Simulation summary

1. Y2Mo4O15 in P21/c: r²SCAN+D4 volume 16 Å³/atom; vs experiment: volume 15.79 Å³/atom (293 K, diffraction)